Simulation summary

| Crystal | Space group | System | Theory | Remark | Result | lab value |
|---|---|---|---|---|---|---|
| Fe | Fm-3m | spins alternating (001) planes | r2SCAN+rVV10 | - | density of states within about 0.4 eV of the Fermi level 1.045 states/eV per atom; energy relative to the ferromagnetic start 220.2 meV per Fe atom | - |
| ZrSnS4 | Cmmm | - | r²SCAN | - | formation energy -1.02 eV per atom | - |
| mercury antimonide (Hg$_{4}$Sb) | R$\bar{3}$m, no. 166 | at 1.5 GPa | MACE-MPA-0 (machine-learned potential) | doubtful: it relaxed to a cell whose proportions differ from the given one's by over 8% | volume 25.9 Å³ per atom | - |
| WSTe | R3m | - | optB88-vdW | - | theoretical band gap 0.58 eV | - |
| CdMg$_{2}$ZnS$_{3}$Se | Cm, no. 8 | ε$_{biax}$ = -2.4% in the (001) plane | LDA | - | hole mass (harmonic mean over directions) 0.420 m_e; energy relative to the unstrained cell 5.379 meV/atom; mean in-plane stress, positive in tension -1.588 GPa | - |
| Cr3InN4 | Pm-3m | - | SevenNet-l3i5 (machine-learned potential) | not the ground state | shear modulus (Hill average) 88.55 GPa; Young's modulus (Hill average) 232.4 GPa; elastic constant C11 351.1 GPa; elastic constant C12 133.6 GPa; elastic constant C44 77.16 GPa; Poisson's ratio (Hill average) 0.312 | - |
| potassium lead zinc arsenide (K$_{2}$PbZnAs$_{2}$) | P$\bar{6}$m2, no. 187 | - | GGA-PBEsol | - | formation energy -0.16 eV per atom | - |
| InGa$_{3}$Se$_{3}$S | P3m1, no. 156 | at 1 GPa | PBE+D3(BJ) | without LO-TO splitting | highest zone-center phonon frequency 319 cm⁻¹ | - |
| In$_{2}$GaAl$_{3}$P$_{3}$As$_{3}$ | Cm, no. 8 | - | GGA-PBEsol | - | hole mass (harmonic mean over directions) 0.209 m_e | - |
| AlNbO4 | P21 | - | GGA-PBE | - | density 5.066 g/cm³; mean distance to the nearest neighbour 1.914 Å; lattice constant a 4.934 Å; lattice constant b 4.756 Å; lattice constant c 5.179 Å; β of the conventional cell 97.31 ° | - |
| rutile-type magnesium fluoride | - | ε$_{biax}$ = -1.6% in the (001) plane | PBE+D3 | - | mean electronic relative permittivity 2.012 | unstrained MgF2 (rutile, P42/mnm): electronic permittivity 1.91 |
| KSr$_{2}$AsI$_{2}$ | P$\bar{6}$m2, no. 187 | - | GW (G₀W₀@LDA) | - | theoretical smallest direct gap 1.592 eV | - |
| nickel silver bismuth antimonide (Ni$_{6}$Ag$_{2}$BiSb) | Pmm2, no. 25 | - | MACE-MPA-0 (machine-learned potential) | - | formation energy 0.21 eV per atom | - |
| Mg2Zn5O7 | Cm | -1.2% biaxial strain in the (001) plane | GGA-PBEsol | - | hole mass (harmonic mean over directions) 0.647 m_e; energy relative to the unstrained cell 2.505 meV/atom; mean in-plane stress, positive in tension -2.635 GPa | - |
| Pd-Au-In compound PdAu$_{2}$In$_{3}$ | R3m, no. 160 | at 4 GPa | PET-OMat-S (machine-learned potential) | - | volume 22.0 Å³ per atom | - |
| gray tin (tin) | - | - | PET-OMat-S (machine-learned potential) | - | volume 36.8 Å³ per atom | volume 34.19 Å³/atom (diffraction) |
| scandium indium aluminum nitride (Sc$_{4}$InAl$_{3}$N$_{8}$) | C2/m, no. 12 | uniaxial [100] strain of -0.5% | GGA-PBE | - | mean electron effective mass 0.49 electron masses | - |
| NbSiCSn | P3m1, no. 156 | - | PET-MAD-S 1.6 (machine-learned potential) | - | formation energy 0.72 eV per atom | - |
| titanium nickel silicide (TiNiSi$_{4}$) | Amm2, no. 38 | at 7.5 GPa | r²SCAN | - | lattice constant a 3.545 Å; lattice constant b 3.480 Å; lattice constant c 12.18 Å; density 4.839 g/cm³; mean distance to the nearest neighbour 2.426 Å; shortest distance from Ni to its first shell of neighbours 2.412 Å | - |
| Hf$_{2}$N$_{2}$Se | P$\bar{3}$m1, no. 164 | constrained to the Hf$_{2}$N$_{2}$S lattice | r²SCAN | - | mean distance to the nearest neighbour 2.247 Å; mean distance from the Se site to its 12 nearest neighbours 2.975 Å | - |
| 3C-silicon carbide | - | ε$_{biax}$ = +0.5% in the (111) plane | Tersoff (force field) | - | lowest optical phonon at the zone centre (negative if imaginary) 975.4 cm⁻¹ | - |
| lithium silver iridium oxide (LiAg$_{3}$Ir$_{2}$O$_{6}$) | C2/m, no. 12 | -3% strain along the [010] axis, no transverse cell relaxation | GGA-PBEsol | - | density of states within about 0.4 eV of the Fermi level 0.584 states/eV per atom; largest spin moment on one atom 0.000 μB | - |
| hcp Nb | P63/mmc | - | EAM (force field) | doubtful: it relaxed to a cell whose proportions differ from the given one's by over 8% | volume 18.0 Å³ per atom | Nb (Im-3m): volume 18.56 Å³/atom (diffraction) |
| ZrSi$_{5}$C$_{6}$ | R3, no. 146 | - | GFN1-xTB (tight binding) | - | mean electron effective mass 4.01 electron masses | - |